DFT results

Q: What does rigid-ion Morse (force field) give for Ca3O4Sr (space group Pm-3m, cubic)?
A: The volume is 14.5 Å³/atom.

Q: What does r2SCAN+rVV10 give for C7Ge2Si3 (space group Amm2, orthorhombic) (at 1 GPa)?
A: The lattice constant a is 6.573 Å, the lattice constant b is 2.917 Å, the lattice constant c is 16.48 Å, the density is 3.296 g/cm³, the mean distance to the nearest neighbour is 1.618 Å and the shortest distance from Ge to its first shell of neighbours is 1.780 Å.

Task: estimate the HSE06 hybrid DFT result for Ga3In3PSb5 (space group Pmm2, orthorhombic).
Answer: density of states within about 0.4 eV of the Fermi level 0.333 states/eV per atom

Task: estimate the DFT (PBEsol) result for GeO4Si (space group Cc, monoclinic).
Answer: volume 18.5 Å³/atom

Q: What does HISS give for Au2CuNiSn4 (space group C2/m, monoclinic)?
A: The density of states within about 0.2 eV of the Fermi level is 0.257 states/eV per atom.

Task: estimate the DFT (PBEsol) result for C2N2O (space group Cmce, orthorhombic) (remark: doubtful).
Answer: hole mass (harmonic mean over directions) 2.335 m_e

Task: estimate the LAK result for GePd (space group Cmcm, orthorhombic).
Answer: volume 18.0 Å³/atom
Measurements on GePd (Pnma) find a volume of 15.75 Å³/atom (diffraction).

Q: What does HSE06 hybrid DFT give for Mg2SnS4 (space group I-42m) (+3.6% biaxial strain in the (100) plane)?
A: The theoretical band gap is 3.53 eV.
Experiment gives unstrained Mg2SnS4 (orthorhombic, Pnma) a band gap of 2.05 eV (approximate).

Task: estimate the r2SCAN meta-GGA result for IrNi5TaTi (space group Pmm2, orthorhombic) (-0.5% biaxial strain in the (010) plane).
Answer: energy relative to the unstrained cell 0.756 meV/atom and mean in-plane stress, positive in tension -1.976 GPa

Q: What does WC give for CuLaO3 (space group Pm-3m, cubic)?
A: The volume is 11.2 Å³/atom.
When CuLaO3 (P4/mmm) is measured, the volume is 11.59 Å³/atom (diffraction).

Q: What does SOGGA11 give for CuNiYZn (space group R3m, rhombohedral) (+1% uniaxial strain along [11-20])?
A: The volume is 18.6 Å³/atom.

Q: What does DFT (PBEsol) give for CrLaRh6 (space group P4/mmm, tetragonal)?
A: The lowest optical phonon at the zone centre (negative if imaginary) is 75.74 cm⁻¹.

Q: What does r2SCAN meta-GGA give for Lu2O7Pt2 (space group Fd-3m, cubic) (-1.2% biaxial strain in the (111) plane)?
A: The mean electron mass is 1.14 m_e.

Task: estimate the BEEF-vdW result for Pt5NiAs (space group P4/mmm).
Answer: net moment 0.00 μB/atom

Q: What does DFT (PBEsol) give for HgMgSe4Sn2 (space group Cmmm, orthorhombic)?
A: The volume is 24.0 Å³/atom.

Q: What does MACE-MPA-0 (machine-learned potential) give for Pt2Li3 (space group I4/mmm) (remark: doubtful: it relaxed to a cell whose proportions differ from the given one's by over 8%)?
A: The elastic constant C44 is 35.43 GPa, the Poisson's ratio (Hill average) is 0.260, the longitudinal speed of sound in a polycrystal is 3.227 km/s, the transverse speed of sound in a polycrystal is 1.838 km/s and the elastic Debye temperature is 249.9 K.